HSEsol gives HgGa2P3H3Te (space group Cmc21, No. 36) a mean atomic volume of 19.5 Å³ per atom. DFT (r2SCAN) predicts that LiGe (space group I41/amd, No. 141) has a mean atomic volume of 15.8 Å³ per atom. Experimentally, LiGe (I41/a) has a volume of 17.23 Å³/atom (293 K, diffraction). DFT (r2SCAN) predicts that Co2AlB2 (space group I4/mmm) has a mean atomic volume of 9.1 Å³ per atom. DFT (r2SCAN) gives half-Heusler ScNiSb (space group F-43m, No. 216) a mean atomic volume of 18.7 Å³ per atom. DFT (r2SCAN) predicts that V2Mn3Fe4Si3 (space group Imm2, No. 44) has a mean atomic volume of 10.8 Å³ per atom. DFT (r2SCAN) gives Ca6La6ScGa6Al6Hf6SbO48 (space group P1, No. 1) a mean atomic volume of 12.9 Å³ per atom. DFT (r2SCAN) predicts that BaSr4O5 (space group C2/m) has a mean atomic volume of 18.0 Å³ per atom. DFT (r2SCAN) gives BaPb4Te5 (space group Immm, No. 71) a mean atomic volume of 36.8 Å³ per atom. DFT (r2SCAN) predicts that Ti2Nb (space group P-3m1, No. 164) has a mean atomic volume of 17.6 Å³ per atom. DFT (r2SCAN) predicts that Au4CdP12 (space group P21/c, No. 14) has a mean atomic volume of 19.5 Å³ per atom. DFT-PBEsol gives Mg2RhAg (space group Fm-3m, No. 225) a mean atomic volume of 15.9 Å³ per atom. DFT (r2SCAN) predicts that TiOsIr2 (space group P4/mmm, No. 123) has a mean atomic volume of 14.3 Å³ per atom. r2SCAN+U predicts that Mg2MnF6 (space group P42/mnm, No. 136) has a mean atomic volume of 11.6 Å³ per atom. DFT (r2SCAN) predicts that KNa3CaFe3(PO4)4 (space group Pm, No. 6) has a mean atomic volume of 11.7 Å³ per atom. DFT (r2SCAN) predicts that TiTaVO6 (space group P42nm) has a mean atomic volume of 10.8 Å³ per atom. DFT (r2SCAN) gives Fe3Si (space group Fm-3m) a mean atomic volume of 11.1 Å³ per atom. As measured, it has a volume of 11.24 Å³/atom (diffraction). DFT (r2SCAN) gives Ca3BeO (space group Pm-3m, No. 221) a mean atomic volume of 21.7 Å³ per atom. DFT (r2SCAN) gives Ir3AlSi3 (space group P41212, No. 92) a mean atomic volume of 15.0 Å³ per atom. r2SCAN+rVV10 gives copper tungsten sulfide (Cu2WS4) (space group P-42c, No. 112) a mean atomic volume of 22.0 Å³ per atom. r2SCAN+rVV10 gives ordered W0.5Mo0.5S2 (space group R3m, No. 160) a mean atomic volume of 18.1 Å³ per atom. DFT (LDA) predicts that LiMg2SbP (space group Cmcm, No. 63) has a mean atomic volume of 21.6 Å³ per atom. hybrid DFT (HSE06) gives BeCdGe2As4 (space group I-4) a mean atomic volume of 22.4 Å³ per atom. r2SCAN+rVV10 gives Bi2O4F (space group C2/c) a mean atomic volume of 14.3 Å³ per atom. r2SCAN+rVV10 predicts that Sr2ScVO6 (space group Fm-3m, No. 225) has a mean atomic volume of 12.1 Å³ per atom.